{"formula": "Zr4AsN2S", "sg": "P-6m2, hexagonal", "case": "neutral N interstitial (N(i)), 32-atom supercell", "xc": "BEEF-vdW", "N(E) within ~0.4 eV of EF [states/eV per atom]": 0.392}
{"formula": "ordered W0.75Mo0.25S0.25Se1.75", "sg": "Pm, monoclinic", "case": "substitutional Bi impurity at the Se site (Bi(Se)) (site 6 of 7), 1/14 substitution", "xc": "HSE06 hybrid DFT", "remark": "doubtful: the moment doesn't fit the electron count, so bands are partly filled on this k-mesh", "calculated largest energy gap near the Fermi level [eV]": 0.996, "calculated energy of the lowest unoccupied state relative to the highest occupied state [eV]": 0.000, "net μ_spin per cell [μB]": 0.500, "largest local magnetic moment (spin contribution) [μB]": 0.092}
{"formula": "SrAl2S4", "sg": "Cccm, orthorhombic", "case": "neutral Al vacancy defect (Vac(Al)), 28-atom cell, μi = μi(pure element)", "xc": "optPBE-vdW", "remark": "doubtful", "defect formation enthalpy ΔHf [eV]": 5.53}
{"formula": "MgGa2SnN4", "sg": "I-42m, tetragonal", "case": "substitutional Pb impurity at the Sn site (Pb(Sn)), 1/4 substitution", "xc": "HSE06 hybrid DFT", "calculated largest energy gap near the Fermi level [eV]": 2.165, "calculated energy of the lowest unoccupied state relative to the highest occupied state [eV]": 2.165}
{"formula": "MoMnCo2", "sg": "P4/mmm, tetragonal", "case": "substitutional Zn impurity at the Mn site (Zn(Mn)), 1/8 substitution", "xc": "DFT-LDA", "N(E) within ~0.4 eV of EF [states/eV per atom]": 0.992, "spin polarization ratio near the Fermi energy [%]": -2.03, "net μ_spin per cell [μB]": 5.267, "largest local magnetic moment (spin contribution) [μB]": 0.951}
{"formula": "Y3AsS2", "sg": "P-3m1, trigonal", "xc": "r²SCAN+rVV10", "N(E) within ~0.2 eV of EF [states/eV per atom]": 0.357}
{"formula": "Sc2RuCo", "sg": "Fm-3m, cubic", "case": "(110) surface, d_slab = 4.4 Å", "xc": "WC", "N(E) within ~0.2 eV of EF [states/eV per atom]": 1.524, "spin polarization ratio near the Fermi energy [%]": -57.58, "largest local magnetic moment (spin contribution) [μB]": 0.801}
{"formula": "YSI", "case": "freestanding sheet", "xc": "SCAN+rVV10", "conduction band minimum below the vacuum level [eV]": 3.70}
{"formula": "Ta3TeI7", "sg": "P6_3mc, hexagonal", "case": "freestanding sheet, 1L", "xc": "rVV10", "remark": "doubtful", "conduction band minimum below the vacuum level [eV]": 4.62}
{"formula": "MoAl3Cu2", "sg": "Imm2, orthorhombic", "xc": "r2SCAN meta-GGA", "remark": "doubtful: it includes the strain energy of another functional's geometry", "ΔE_mix vs. R32 MoAl5 and R32 MoCu5 [meV per atom]": -187.2}
{"formula": "Ti3InN", "sg": "C2/m", "case": "(010) surface, 6.2 Å film", "xc": "r2SCAN meta-GGA", "average nearest-neighbour interatomic distance [Å]": 2.197, "slab thickness between the outermost nuclei [Å]": 4.556, "min. internuclear distance [Å]": 1.959}
{"formula": "CoO2", "sg": "R-3m", "xc": "r²SCAN+D3(BJ)", "magnetic moment [μB/atom]": 0.33}
{"formula": "Zr3NbCo8", "sg": "Cm, monoclinic", "case": "neutral Zr-on-Co antisite (Zr(Co)) (site 4 of 4), 36-atom supercell", "xc": "DFT (PBEsol)", "N(E) within ~0.4 eV of EF [states/eV per atom]": 1.235}
{"formula": "NaErCl4", "sg": "P2/c, monoclinic", "xc": "PBEsol+SOC", "largest local magnetic moment (spin contribution) [μB]": 2.674, "maximum on-site orbital magnetic moment (absolute value) [μB]": 3.136}
{"formula": "Ta2VO6", "sg": "P42/mnm", "case": "(100) surface, 7.1 Å film", "xc": "HSE06 hybrid DFT", "remark": "not the ground state", "ionization potential (IP) [eV]": 5.26}
{"formula": "TiAu4Zn3", "sg": "P4/mmm", "xc": "DFT (PBEsol)", "N(E) within ~0.4 eV of EF [states/eV per atom]": 0.493}
{"formula": "pseudobrookite Sc2TiO5", "case": "(001) surface, d_slab = 10.0 Å", "xc": "HSE12s", "ionization potential (IP) [eV]": 8.74}
{"formula": "PbSnO3", "sg": "C2/c", "case": "neutral Sn vacancy (site 1 of 2), 40-atom cell, from the pure elements", "xc": "r²SCAN+rVV10", "defect formation enthalpy ΔHf [eV]": 6.98}
{"formula": "SrS2", "sg": "C2/c, monoclinic", "case": "neutral S vacancy defect (Vac(S)), 24-atom supercell", "xc": "HSE06 hybrid DFT", "calculated largest energy gap near the Fermi level [eV]": 2.508, "calculated energy of the lowest unoccupied state relative to the highest occupied state [eV]": 2.508, "experiment": "SrS2 (C2/c): band gap = 2.47 eV (nanostructure, diffuse reflectance)"}
{"formula": "Ag3Sn", "case": "(100) thin film, t_film ≈ 9 Å, surface ∥ parent {11-20}_hex, Cu replacing the outermost Ag", "xc": "r2SCAN meta-GGA", "WF [eV]": 4.40}
{"formula": "zinc-blende InSb", "case": "substitutional N impurity at the Sb site (N(Sb)), 1/16 substitution", "xc": "PET-OMAD-S (machine-learned potential)", "substitutional energy [eV]": 1.33}
{"formula": "PdAu3In", "sg": "C2/c, monoclinic", "case": "substitutional Cd impurity at the In site (Cd(In)), 1/6 substitution", "xc": "r2SCAN meta-GGA", "substitutional energy [eV]": 0.14}
{"formula": "In6GaP7", "sg": "Imm2, orthorhombic", "case": "neutral Cu in an interstitial position (Cu(i)), 28-atom supercell", "xc": "HSE06 hybrid DFT", "calculated largest energy gap near the Fermi level [eV]": 1.246, "calculated energy of the lowest unoccupied state relative to the highest occupied state [eV]": 0.000}
{"formula": "Hg3AsS4Br", "sg": "P6_3mc, hexagonal", "case": "substitutional In impurity at the Hg site (In(Hg)), 1/12 substitution", "xc": "SOGGA", "remark": "doubtful: it includes the strain energy of another functional's geometry", "substitutional energy [eV]": 0.01}